Compound	Symmetry	System	Theory	Calculated bandgap energy [eV]	lab value
ordered Sn0.5Ge0.5Se0.5Te0.5	R3m, #160	under uniaxial strain of +1% in the [0001] direction	LDA	0.28	-
ordered Sn0.5Ge0.5C4	R3m, #160	-	r²SCAN	0.00	-
ZnSiO3 (zinc metasilicate)	Ibam, #72	(100)-plane biaxial strain: +2%	PBE0@PBE	6.12	-
ordered Si0.5Ge0.5	Pmm2, #25	-	HSE03	0.89	Si0.5Ge0.5 (alloy, amorphous): optical gap 1.45 eV (film, hydrogenated a-Si,Ge:H, about 50 at.% Ge, glow discharge, Tauc plot)
CuV2S4	Fd-3m	-	HSEsol	0.00	band gap 0 eV (spinel, a metal, no gap)
Ru-Pt compound Ru4Pt	I4/mmm, #139	-	PBE	0.00	-
tetragonal perovskite barium titanate	-	at 4 gigapascals	HSE06	3.34	BaTiO3 (P4mm) at ambient pressure: band gap 3.25 eV
Ni-Sn-Bi compound Ni3Sn2Bi2	Cm, #8	-	rSCAN	0.00	-
Nb2WMoTe8	Pmm2	-	LDA	0.00	-
Sr2CaMoO6 (strontium calcium molybdenum oxide)	Fm-3m, #225	at 2 gigapascals	PBE	2.10	Sr2CaMoO6 (P21/c) at ambient pressure: optical gap 2.7 eV (at room temperature, from the onset of optical absorption)
B2 rhodium aluminide	-	at 10 gigapascals	r²SCAN	0.00	-
Na2H2OS	Pm, #6	-	HSE06	4.39	-